First-principles data

Within PBEsol, Pt3AlNi4 (Pmm2) is found to have a V/N of 12.6 A^3/atom.
Within r²SCAN, Heusler FeCo2Ge (Fm-3m) is found to have a V/N of 11.6 A^3/atom.
Within PET-OMat-S+D3(BJ) (machine-learned potential), C8H18N2O4 (C2/m) (at 6 GPa) is found to have a V/N of 6.6 A^3/atom. As measured, C8H18N2O4 (C2/m) at ambient pressure has a volume of 8.38 Å³/atom (298 K, diffraction).
hexagonal CoO (P6$_3$mc) was studied in PBEsol (remark: not the ground state; doubtful), where its V/N equals 9.2 A^3/atom. As measured, CoO (Fm-3m) has a volume of 9.65 Å³/atom (diffraction).
Within PBEsol, rhombohedral LaCa$_6$ (R$\bar{3}$) is found to have a V/N of 39.2 A^3/atom.
Within rigid-ion Morse (force field), orthorhombic CaZn$_2$O$_3$ (Immm) (at 20 GPa) is found to have a V/N of 9.9 A^3/atom.
Cu4ZnCdAl2Te8 (Amm2) was studied in PBEsol, where its V/N equals 27.2 A^3/atom.
hexagonal La$_3$CoAlS$_7$ (P6$_3$) (no spin) was studied in PBEsol, where its V/N equals 21.4 A^3/atom.